Simulation summary

r²SCAN+SOC run on rhombohedral cadmium(II) sulfide (space group R3m), pressurized to 3 GPa finished: calculated minimum direct band gap = 1.686 eV; vs experiment: CdS (P63mc) at ambient pressure: band gap = 2.42 eV
DFT (LDA) run on monoclinic Mg2Zn2CdSe4Te (space group Cm), Cm configuration, 47% heteroatomic pairs (remark: doubtful: it includes the strain energy of another functional's geometry) finished: formation energy from the elements = -0.7 eV atom⁻¹
DFT (PBEsol) run on tetragonal CeLi2In (space group P4/mmm), P4/mmm configuration, 67% heteroatomic pairs finished: density = 5.381 g cm⁻³, average nearest-neighbor distance ⟨dNN⟩ = 3.000 angstrom
hybrid DFT (HSE06) run on rhombohedral CsCuF6 (space group R-3) (remark: doubtful: the cell may not be fully relaxed) finished: calculated minimum direct band gap = 2.977 eV
hybrid DFT (HSE06) run on monoclinic BaSiS3 (space group C2/m) finished: calculated band gap Eg = 3.9 eV
PBEsol+DMFT run on tetragonal WRuCu (space group I4mm) finished: largest lasting magnetic moment of any d shell in the paramagnetic regime = 0.208 μ_B, maximum equal-time d-shell moment = 1.514 μ_B, quasiparticle mass renormalization = 1.156
DFT (r2SCAN) run on tetragonal La2NiCd4Ge2 (space group I4/mmm) finished: mean density of states in a window of roughly ±0.2 eV centred on EF = 0.445 states/eV per atom
DFT (LDA) run on bcc elemental silver finished: mean atomic volume = 16 Å³/atom; vs experiment: Ag (Fm-3m): volume = 16.87 Å³/atom (diffraction)
DFT (PBEsol) run on tetragonal Cr3NiN (space group P-4m2), lattice fixed to that of Cr3PtN finished: mean density of states in a window of roughly ±0.4 eV centred on EF = 1.162 states/eV per atom, maximum atom-resolved spin moment = 1.417 μ_B
PET-OMat-S (machine-learned potential) run on rhombohedral HfCoNiSi3 (space group R3m) finished: Voigt–Reuss–Hill shear modulus = 54.63 GPa, VRH-averaged elastic modulus E = 146.1 GPa, second-order elastic constant C11 = 231.9 GPa, second-order elastic constant C12 = 98.34 GPa, second-order elastic constant C13 = 113.8 GPa, second-order elastic constant C33 = 225.5 GPa
HSE06+D3 run on trigonal Sc2H2ClBr3 (space group P3m1) finished: calculated minimum direct band gap = 3.850 eV, harmonic mean of the directional hole effective masses = 1.552 m_e
LDA (VWN) run on rhombohedral Na2Li2CaBi2 (space group R-3m) finished: harmonic mean of the directional hole effective masses = 0.103 m_e
SevenNet-l3i5 (machine-learned potential) run on CuCo4NiGa2 (space group R-3m) finished: mean atomic volume = 12 Å³/atom
rev-vdW-DF2 run on trigonal Nb2MoS2Se4 (space group P3m1), +2.4% axial strain in the [11-20] direction finished: calculated band gap Eg = 0.0 eV
DFT (r2SCAN) run on tetragonal Nb4Ru4CN3 (space group I4mm) finished: mean atomic volume = 12 Å³/atom
hybrid DFT (HSE06) run on Cu2CrGaO4 (space group P-3m1), spins 120° spiral finished: net magnetic moment μ = 0.0 μB per atom
DFT (r2SCAN) run on orthorhombic Ga2SeTe2 (space group Imm2), +2.25% axial strain in the [100] direction finished: conduction-band effective mass = 0.16 m_e
DFT (PBEsol) run on tetragonal Y2MnNi4Sb3 (space group P-4m2) finished: B0 = 120 GPa
DFT (LDA) run on tetragonal HfMgTi2Bi2 (space group I4mm) (remark: doubtful: it includes the strain energy of another functional's geometry) finished: formation energy from the elements = -0.2 eV atom⁻¹
DFT (r2SCAN) run on rhombohedral Ba2Zn3 (space group R-3m) finished: mean atomic volume = 33 Å³/atom
MS2 run on B20 PdAl finished: mean atomic volume = 14 Å³/atom
r²SCAN+rVV10 run on trigonal Cr4Ge2CN (space group P-3m1), ferromagnetic order finished: net magnetic moment μ = 1.2 μB per atom
PBEsol+DMFT run on monoclinic HfNbSeTe3 (space group Pm) finished: largest lasting magnetic moment of any d shell in the paramagnetic regime = 0.289 μ_B, maximum equal-time d-shell moment = 1.775 μ_B, quasiparticle mass renormalization = 1.153
DFT (PBEsol) run on orthorhombic Nb4Mn3Fe (space group Pmmm), -0.8% biaxial strain parallel to (010) finished: mean atomic volume = 14 Å³/atom